Simulation summary

Task: estimate the r²SCAN+SOC result for BaCaPb4 [Pnma] (+4.5% biaxial strain in the (010) plane).
Answer: density of states within about 0.4 eV of the Fermi energy 0.498 states/eV per atom

Q: What does PBEsol+SOC give for DyCu3B2 [P6/mmm]?
A: The largest on-site spin moment is 4.635 μ_B and the largest absolute orbital contribution to an atom's magnetic moment is 2.514 μ_B.

Task: estimate the SevenNet-0 (machine-learned potential) result for rock-salt CdS [Fm-3m].
Answer: cell volume per atom 20.9 Å³/atom
In the lab, CdS (F-43m) shows a volume of 24.81 Å³/atom (diffraction).

Task: estimate the GGA-PBEsol result for Rb2CuAuI6 [I4/mmm] (remark: doubtful: two programs disagree under PBEsol).
Answer: computed energy band gap 0.46 eV

Task: estimate the GGA-PBEsol result for Ti2NbAl5 [I4/mmm].
Answer: compression modulus 126 GPa

Task: estimate the HSE06+D3(BJ) result for Zr3TeS5 [P31m].
Answer: computed minimum direct band gap 1.790 eV

Task: estimate the PET-OMat-S (machine-learned potential) result for B4P3As [I-42m] (uniaxial strain ε = -1% along [001]).
Answer: cell volume per atom 12.2 Å³/atom

Q: What does BLYP give for PtTl2F6 [P-3m1] (uniaxial strain ε = +3% along [1-100])?
A: The computed minimum direct band gap is 2.312 eV.

Q: What does vdW-DF2 give for ZnN6 [C2] (at a pressure of 6 GPa)?
A: The conduction-band effective mass is 0.92 m₀.

Task: estimate the r²SCAN+rVV10 result for NiPtCu12 [P-1] (remark: doubtful: it includes the strain energy of another functional's geometry).
Answer: ΔH_f -0.03 eV per atom

Task: estimate the r²SCAN result for SrBi2O6 [P-31m] (at a pressure of 7.5 GPa).
Answer: conduction-band effective mass 0.39 m₀

Task: estimate the N12 result for Sc2Zr3Co2 [C2/m] (at a pressure of 4.5 GPa).
Answer: density of states within about 0.2 eV of the Fermi energy 1.178 states/eV per atom

Q: What does MACE-MPA-0 (machine-learned potential) give for Ti5Ru4Al [P4/mmm]?
A: The cell volume per atom is 14.9 Å³/atom.

Task: estimate the GGA-PBEsol result for Ba2OSe [P4/nmm].
Answer: computed minimum direct band gap 1.966 eV

Task: estimate the r²SCAN result for MnTiSb2 [P-3m1].
Answer: compression modulus 72 GPa

Q: What does DD-RSH-CAM give for CdCr2SnO6 [R3]?
A: The net spin moment is 0.60 μ_B/atom.